| crystal | space group | system | theory | remark | result | experiment |
|---|---|---|---|---|---|---|
| TiCo2PtSi4 | Pm | -1% uniaxial strain along [100] | DFT-PBE | - | lattice parameter a 5.453 angstrom; b-axis length 3.266 angstrom; c lattice constant 6.130 angstrom; calculated density 7.197 g/cm3; mean distance to the closest neighbouring atom 2.347 angstrom; d_min(Pt–first shell) 2.433 angstrom | - |
| Cs2In2Br3F3 | R3m | +2.4% biaxial strain in the (0001) plane | DFT-PBE | - | directionally averaged hole effective mass (harmonic mean) 1.293 mₑ | - |
| CoNiGeSi | Pmn21 | - | DFT (LDA) | - | lattice parameter a 3.200 angstrom; b-axis length 5.209 angstrom; c lattice constant 5.744 angstrom; calculated density 7.573 g/cm3; mean distance to the closest neighbouring atom 2.263 angstrom | - |
| AlAgCs₂H₆ | Fm3̄m | - | DFT-PBE | - | mean density of states in a window of roughly ±0.2 eV centred on E_F 0.030 states/eV per atom | - |
| MnNbSi | P6̄2m | - | DFT-PBEsol | - | enthalpy of formation -0.62 eV/atom | - |
| VNb₃O₈ | Cmmm | - | DFT-PBEsol | not the ground state; doubtful | volume 11.3 A^3/atom | - |
| SnRuSr₂O₆ | I4/m | - | DFT-r2SCAN | - | largest single-site spin moment (m_max) 1.497 Bohr magnetons | - |
| Li₃Ge | Fm3̄m | constrained to the Li₃Pb lattice | r2SCAN+D3(BJ) | - | mean density of states in a window of roughly ±0.2 eV centred on E_F 0.381 states/eV per atom; mean magnitude of the group velocity on the Fermi surface 6.904 10⁵ m/s; Hill shear modulus 15.91 GPa; VRH-averaged elastic modulus E 35.37 GPa; stiffness matrix element C11 23.21 GPa; stiffness matrix element C12 11.16 GPa | - |
| Nb | Im-3m | at 2 GPa | SevenNet-l3i5 (machine-learned potential) | - | volume 18.1 A^3/atom | Nb (Im-3m) at ambient pressure: volume 17.98 Å³/atom (diffraction) |
| NaH | Fm3̄m | (001) biaxial strain, ε = -1% | DFT-HSE06 | - | theoretical bandgap energy 4.83 eV | - |
| AlB2P3 | P3m1 | +1% uniaxial strain along [0001], other dimensions held | DFT-PBE | - | strain-induced change in total energy 1.362 meV per atom; σ (uniaxial, tension positive) 3.059 GPa | - |
| Hf₄CP₄ | I4/mmm | (001) biaxial strain, ε = -3.6% | PET-OMat-S (machine-learned potential) | - | volume 22.9 A^3/atom | - |